Simulation summary

Crystal; Space group; System; Functional; Formation energy per atom [eV per atom]; measured
Bi₃Ca; Pmma, orthorhombic; -; r2SCAN meta-GGA; -0.37; -
Ga₃Gd; Pm3̄m, cubic; -; r2SCAN meta-GGA; -0.52; -
CsInBr4; Cmc21; -; r2SCAN+rVV10; -1.35; -
InNi₃; P6₃/mmc, hexagonal; -; GGA-PBE; -0.06; formation enthalpy -46.93 kJ/mol (298.15 K, experimental value quoted from Schmid)
Al₂GaNi₃; P4/mmm, tetragonal; -; r2SCAN meta-GGA; -0.57; -
IrFeSrNaO₆; R3, rhombohedral; -; PBE0; -1.56; -
MnHgRb₂Cl₆; Fm3̄m, cubic; -; r2SCAN meta-GGA; -1.65; -
Be₂Ir₃La; P6/mmm, hexagonal; treated as non-magnetic; r2SCAN meta-GGA; -0.70; -
inverse trirutile WCr₂O₆; -; -; r2SCAN+rVV10; -2.44; -
TlBr; F-43m; -; r2SCAN+rVV10; -0.73; TlBr (Pm-3m): formation enthalpy -173.2 kJ/mol, or -0.8975 eV/atom (298.15 K)
SBr2; Aea2; -; r2SCAN+rVV10; 0.09; -
CoBe2; Cmcm; -; r2SCAN meta-GGA; -0.22; -
WNbCr₂O₈; Cm, monoclinic; -; r2SCAN meta-GGA; -2.47; -
TlPt₂; Fd3̄m, cubic; -; r2SCAN meta-GGA; -0.07; -
ZnAg₄Pr; P6₃mc, hexagonal; -; r2SCAN meta-GGA; -0.22; -
WCd₂MgO₆; R3, rhombohedral; -; HSEsol; -1.93; -
CdLi₂SiS₄; I4̄, tetragonal; -; HSEsol; -1.10; -
Ru5IrSi4; P4/mmm; no spin; GGA-PBE; -0.47; -
Mn2V2O7; C2/m; -; r2SCAN meta-GGA; -2.34; -
CdK₂SiS₄; C222, orthorhombic; -; HSEsol; -1.07; -
Ce2YbHfO6; P21/c; -; r2SCAN+U; -3.75; -
ZnMgSb; Pnma, orthorhombic; -; GGA-PBE; -0.12; -
Fe₂Li₅O₈; P2, monoclinic; -; r2SCAN+U; -1.60; -
CsV2AsO8; P-3; -; r2SCAN meta-GGA; -2.16; -
Sn₃Na₂Br₈; P4̄m2, tetragonal; -; r2SCAN+rVV10; -1.07; -
Ti2CoIrP2; Pmc21; -; r2SCAN meta-GGA; -1.13; -
LaP; Cmcm, orthorhombic; -; GGA-PBE; -1.41; LaP (NaCl type, Fm-3m): formation enthalpy -72.2 kcal/mol
tellurantimony (Sb₂Te₃); -; -; GGA-PBE; -0.13; formation enthalpy -56.5 kJ/mol (rhombohedral, 298 K)
CdCsI₃; P1̄, triclinic; -; HSE06 hybrid DFT; -1.14; -
Ir₃CaSi₂; Imma, orthorhombic; -; r2SCAN meta-GGA; -0.88; -
ReNCl₂; Imm2, orthorhombic; -; rev-vdW-DF2; -0.39; -
PbGeF₆; R3̄m, rhombohedral; -; r2SCAN meta-GGA; -2.68; -